## BiAlO3 (Pnma), treated as non-magnetic
DFT (r2SCAN) results
mean atomic volume: 13.3 Å3/atom

## YBO3 (R-3c)
DFT (r2SCAN) results
mean atomic volume: 11.9 Å3/atom
experiment: YBO3 (Cmcm): volume 10.89 Å³/atom (diffraction)

## KLi2BaNb2As4 (P-4m2)
DFT (r2SCAN) results
mean atomic volume: 24.4 Å3/atom

## ScMo (Pm-3m)
DFT (r2SCAN) results
mean atomic volume: 18.8 Å3/atom

## AgSiTe2 (P43212)
r²SCAN+rVV10 results
mean atomic volume: 29.5 Å3/atom

## InGaIrS5 (Cm), treated as non-magnetic
r²SCAN+rVV10 results
mean atomic volume: 19.5 Å3/atom

## Ni2SnO4 (Cmmm)
r²SCAN+U results
mean atomic volume: 11.2 Å3/atom

## BaCoInO4 (Pna21)
r²SCAN+U results
mean atomic volume: 16.6 Å3/atom